Tl2PbHfS4 (C2/c): theory against experiment

Volume
- calculated, r2SCAN+rVV10: 25.23 Å³/atom
- expt.: 25.19 Å³/atom (296 K, diffraction)